Simulation summary

formula & space group & case & functional & remark & result & experiment \\
\hline
Al1 Ga1 N5 Y3 & Cm & - & DFT (PBEsol) & - & lattice constant a 10.62 Å; lattice constant b 3.225 Å; lattice constant c 8.042 Å & - \\
ZrN (zirconium(III) nitride) & P3̄m1 & S replacing N (S_N), on 1 of 18 sublattice sites & DFT (PBEsol) & - & lattice constant a 3.182 Å; lattice constant c 5.723 Å; mean distance from the doped site to its 6 nearest neighbours 2.474 Å; change in volume per atom 2.322 % & - \\
ordered Ga₀.₅Al₀.₅N & P3m1 & Pb replacing Al (Pb_Al) (site 2 of 2), on 1 of 8 sublattice sites & DFT (PBEsol) & - & lattice constant a 3.185 Å; lattice constant c 10.36 Å; mean distance from the doped site to its 4 nearest neighbours 2.215 Å; change in volume per atom 4.258 % & - \\
Mg2AlB6 & P6/mmm & - & DFT (PBEsol) & - & lattice constant a 3.040 Å; lattice constant c 10.21 Å & - \\
ThO₂ (thorium(IV) oxide) & I4/mmm & F replacing O (F_O), -2% biaxial strain in the (001) plane, 1/16 doping & DFT (PBEsol) & - & lattice constant a 3.854 Å; lattice constant c 5.656 Å; mean distance from the doped site to its 4 nearest neighbours 2.459 Å; change in volume per atom 0.464 % & - \\
Nb1 S1 Se1 & P6̄m2 & Cl replacing Se (Cl_Se), on 1 of 8 sublattice sites & PBE+D3(BJ) & - & lattice constant a 3.350 Å; lattice constant c 12.27 Å; mean distance from the doped site to its 3 nearest neighbours 2.560 Å; change in volume per atom -0.204 % & - \\
15R-ZnS & R3m & - & DFT (PBE) & - & lattice constant a 3.846 Å; lattice constant c 47.18 Å; density 4.016 g/cm³; mean distance to the nearest neighbour 2.356 Å; shortest distance between two atoms 2.355 Å & a = 3.82, c = 46.8 Å (15R, hexagonal axes); ZnS (phase not stated): density 4.079 g/cm³ (300 K) \\
Pt1 Se1 Te1 & P3m1 & - & DFT (PBEsol) & - & lattice constant a 3.915 Å; lattice constant c 4.938 Å; density 10.17 g/cm³; mean distance to the nearest neighbour 2.599 Å; shortest distance between two atoms 2.575 Å & - \\
C1 N3 Zr4 & Pmmm & Se replacing C (Se_C), on 1 of 4 sublattice sites & DFT (PBE) & - & lattice constant a 3.314 Å; lattice constant b 4.683 Å; lattice constant c 6.613 Å; mean distance from the doped site to its 6 nearest neighbours 2.544 Å; change in volume per atom 3.762 % & - \\
CuCrS₂ (copper chromium disulfide) & R3m & Co replacing Cr (Co_Cr), biaxial ε∥ = +3% on (0001), 25% Co & DFT (PBEsol) & - & lattice constant a 3.565 Å; lattice constant c 17.48 Å; mean distance from the doped site to its 7 nearest neighbours 2.376 Å; change in volume per atom -1.635 % & - \\
ordered Zn₀.₅Hg₀.₅Se₀.₅Te₀.₅ & R3m & - & DFT (PBE) & - & lattice constant a 4.377 Å; lattice constant c 21.74 Å & - \\
ordered Ga₀.₃₇₅Al₀.₆₂₅N & P3m1 & C replacing N (C_N) (site 6 of 8), dopant: C, 12.5% & DFT (PBEsol) & - & lattice constant a 3.139 Å; lattice constant c 20.69 Å; mean distance from the doped site to its 4 nearest neighbours 2.006 Å; change in volume per atom 2.141 % & - \\
InS (indium(II) sulfide) & - & 2D sheet & DFT (PBEsol) & - & lattice constant a 3.833 Å; mean distance to the nearest neighbour 2.514 Å; height between the outermost atoms 5.156 Å; mean distance from S to its 3 nearest neighbours 2.514 Å & - \\
N5 Sc4 Y1 & I4/m & - & DFT (r2SCAN) & - & lattice constant a 7.258 Å; lattice constant c 4.609 Å; density 4.634 g/cm³; mean distance to the nearest neighbour 2.230 Å; shortest distance between two atoms 2.211 Å & - \\
NaCl-type cerium monotelluride & - & - & DFT (PBEsol) & - & lattice constant a 6.233 Å; density 7.345 g/cm³; mean distance to the nearest neighbour 3.116 Å; shortest distance between two atoms 3.116 Å & a = 6.35 Å (rock-salt) \\
Mg4ZnO5 & I4/mmm & - & DFT (PBEsol) & - & lattice constant a 2.988 Å; lattice constant c 21.11 Å; density 4.276 g/cm³; mean distance to the nearest neighbour 2.101 Å; shortest distance between two atoms 2.095 Å & - \\
Al1 Ga1 In1 Sb3 & P3m1 & Si replacing Al (Si_Al), on 1 of 4 sublattice sites & DFT (PBEsol) & - & lattice constant a 4.446 Å; lattice constant c 10.83 Å; mean distance from the doped site to its 4 nearest neighbours 2.660 Å; change in volume per atom 0.254 % & - \\
InSb (indium monoantimonide) & P3m1 & Zn replacing In (Zn_In), on 1 of 18 sublattice sites & DFT (PBE) & - & lattice constant a 4.657 Å; lattice constant c 7.682 Å; mean distance from the doped site to its 4 nearest neighbours 2.698 Å; change in volume per atom -1.409 % & - \\
ordered CuIn₀.₅Al₀.₅O₂ & P1̄ & Ge replacing Al (Ge_Al), on 1 of 4 sublattice sites & DFT (PBE) & - & lattice constant a 3.113 Å; lattice constant b 5.549 Å; lattice constant c 6.069 Å; mean distance from the doped site to its 6 nearest neighbours 2.001 Å; change in volume per atom 2.300 % & - \\
Al1 Cu3 In2 O6 & C2/m & - & DFT (PBEsol) & - & lattice constant a 5.463 Å; lattice constant b 9.485 Å; lattice constant c 5.991 Å; density 6.109 g/cm³; mean distance to the nearest neighbour 1.895 Å; β of the conventional cell 107.9 ° & - \\
Pd1 S1 Se1 & P2₁/c & - & rVV10 & - & lattice constant a 5.769 Å; lattice constant b 5.849 Å; lattice constant c 7.490 Å & - \\
Ag1 Mo1 & P2₁/m & Ti replacing Mo (Ti_Mo), on 1 of 16 sublattice sites & DFT (PBEsol) & - & lattice constant a 2.690 Å; lattice constant b 4.100 Å; lattice constant c 5.812 Å; mean distance from the doped site to its 12 nearest neighbours 2.839 Å; change in volume per atom -0.082 % & - \\
C2 Si1 Ti1 & P6₃mc & P replacing C (P_C) (next to 1 Si and 3 Ti), on 1 of 16 sublattice sites & DFT (PBEsol) & - & lattice constant a 3.233 Å; lattice constant c 10.56 Å; mean distance from the doped site to its 4 nearest neighbours 2.256 Å; change in volume per atom 3.370 % & - \\
WSi₂ (tungsten silicide) & - & film with its surfaces parallel to the (101) planes, thickness ≈ 9 Å & DFT (PBEsol) & - & lattice constant a 3.205 Å; lattice constant b 8.451 Å; mean distance to the nearest neighbour 2.550 Å; height between the outermost atoms 7.711 Å & - \\
Ge1 Pb1 Te2 Tl2 & R3m & - & PBE+D3(BJ) & - & lattice constant a 4.480 Å; lattice constant c 36.74 Å; density 7.362 g/cm³; mean distance to the nearest neighbour 2.831 Å; mean spacing of the layers 12.25 Å & - \\
1T-stannic selenide & P3̄m1 & - & r²SCAN+D3(BJ) & - & lattice constant a 3.830 Å; lattice constant c 6.196 Å & a = 3.81, c = 6.14 Å (single crystal) \\
C1 N2 Ta3 & P6̄m2 & - & DFT (PBE) & - & lattice constant a 2.986 Å; lattice constant c 8.660 Å & - \\
MnAl₂O₄ (manganese(II) aluminate) & I4₁/amd & Ga replacing Al (Ga_Al), on 1 of 8 sublattice sites & DFT (PBE) & - & lattice constant a 5.865 Å; lattice constant c 8.293 Å; mean distance from the doped site to its 6 nearest neighbours 2.018 Å; change in volume per atom 1.227 % & - \\
ordered Cd₀.₇₅Hg₀.₂₅Te & R3m & As replacing Te (As_Te) (site 1 of 4), on 1 of 16 sublattice sites & DFT (PBE) & - & lattice constant a 4.663 Å; lattice constant c 45.89 Å; mean distance from the doped site to its 4 nearest neighbours 2.636 Å; change in volume per atom -1.552 % & - \\
Ag (metallic silver) & Fm3̄m & - & DFT (PBE) & doubtful & lattice constant a 4.145 Å; mean distance to the nearest neighbour 2.931 Å & a = 4.086 Å (fcc) \\
ordered CdS₀.₅Se₀.₅ & R3m & -3% biaxial strain in the (0001) plane ({111} of the parent cubic lattice) & DFT (PBEsol) & - & lattice constant a 4.086 Å; lattice constant c 21.24 Å & - \\
Si2CGe & P3m1 & P substituting for Ge, 1 in 9 & DFT (PBEsol) & - & lattice constant a 3.413 Å; lattice constant c 5.900 Å; mean distance from the doped site to its 4 nearest neighbours 2.244 Å; change in volume per atom -0.835 % & - \\